First-principles data

When fluorite ThO2 (at 9 GPa) is calculated with HSE06, the theoretical E_g^dir is 6.306 eV. Experimentally, ThO2 (Fm-3m) at ambient pressure has a band gap of 5.5 eV (approximate). We ran TASK on LaSeF (space group P-6m2) and found that its m_e* is 0.45 m_e. When Cu3Au-type ZnPt3 (on the lattice of CoPt3) is calculated with PBEsol (remark: without LO-TO splitting), the ω_max(Γ) is 217 cm^-1. When ordered Sn0.1Si0.3Ge0.6 (space group Cm) (+3.38% shear strain between [010] and [100]) is calculated with PBEsol (remark: without LO-TO splitting), the ω_max(Γ) is 392 cm^-1. We ran HISS on LaHS2 (space group P21/m) (-1% uniaxial strain along [100]) and found that its theoretical E_g^dir is 3.765 eV, its strain energy is 0.462 meV atom⁻¹ and its σ_uniaxial (tensile > 0) is -0.655 GPa. We ran HSEsol on ordered In0.5Ga0.5P0.25As0.75 (space group R3m) and found that its theoretical band-gap energy is 0.48 eV. We ran PBEsol on LaNiCuGa (space group R3m) (+3% uniaxial strain along [1-100], other dimensions held) (remark: without LO-TO splitting) and found that its ω_max(Γ) is 225 cm^-1. We ran Tersoff (force field) on moissanite-6H (SiC) (-0.5% biaxial strain in the (10-10) plane) and found that its strain energy is 0.917 meV atom⁻¹ and its mean in-plane stress σ_∥ (positive = tensile) is -2.939 GPa. We ran PBEsol on LaCu3 (space group R-3m) and found that its B_0 is 86 GPa. We ran HSE06+D3(BJ) on ordered HfS0.6SeTe0.4 (space group P3m1) (+4.5% biaxial strain in the (0001) plane, other dimensions held) and found that its theoretical E_g^dir is 1.051 eV. When IrAu2 (space group I4/mmm) is calculated with optB88-vdW, the atomic volume is 16.8 Å3/atom. We ran r²SCAN on ZnPb2Br5Cl (space group Cm) and found that its average Zn-site bond length (6 nearest neighbors) is 2.648 Å. When La3AuGa2 (space group P4/mmm) (-2.25% biaxial strain in the (001) plane) is calculated with optPBE-vdW, the theoretical band-gap energy is 0.00 eV. When ordered ScSi0.5Ge0.5Se3 (space group R3) (-1.5% biaxial strain in the (0001) plane) is calculated with PBE0, the theoretical E_g^dir is 2.749 eV. When Ni3B (space group R-3c) is calculated with PBEsol, the atomic volume is 9.7 Å3/atom. As measured, Ni3B (Pnma) has a volume of 9.48 Å³/atom (293 K, diffraction). We ran r2SCANh on RbK2Br3 (space group P-3m1) and found that its theoretical band-gap energy is 5.54 eV. When ScRhNiIn (space group F-43m) is calculated with HISS, the DOS near E_F (about ±0.2 eV) is 0.540 states/eV per atom and the mean Fermi speed is 5.653 10⁵ m/s. When FeNiP (space group P-62m) is calculated with r²SCAN, the a-axis lattice constant is 5.801 Å, the c-axis lattice parameter is 3.426 Å, the mass per unit volume is 7.261 g/cm³, the average nearest-neighbour interatomic distance is 2.258 Å, the minimum first-shell distance around Ni is 2.194 Å and the longest Ni bond length in the first coordination shell is 2.266 Å. When ordered BaMgSe0.5S1.5 (space group Pmm2) is calculated with rev-vdW-DF2, the heat of formation is -1.86 eV/atom. We ran mBJ on ordered Mg0.25Zn0.75Se0.75Te0.25 (space group P3m1) and found that its directionally averaged hole effective mass (harmonic mean) is 0.416 m_e. When BaAg2Sn3 (space group P6/mmm) is calculated with BLYP, the atomic volume is 30.6 Å3/atom. When ordered In0.25Al0.75Sb (space group P3m1) is calculated with PBE0 (remark: without LO-TO splitting), the ω_max(Γ) is 330 cm^-1. When Ga2AlN2P (space group Imm2) (+0.5% biaxial strain in the (100) plane) is calculated with PBEsol, the atomic volume is 13.8 Å3/atom. When CoWF6 (space group R-3) is calculated with PET-OMat-S (machine-learned potential) (remark: without LO-TO splitting), the ω_max(Γ) is 605 cm^-1.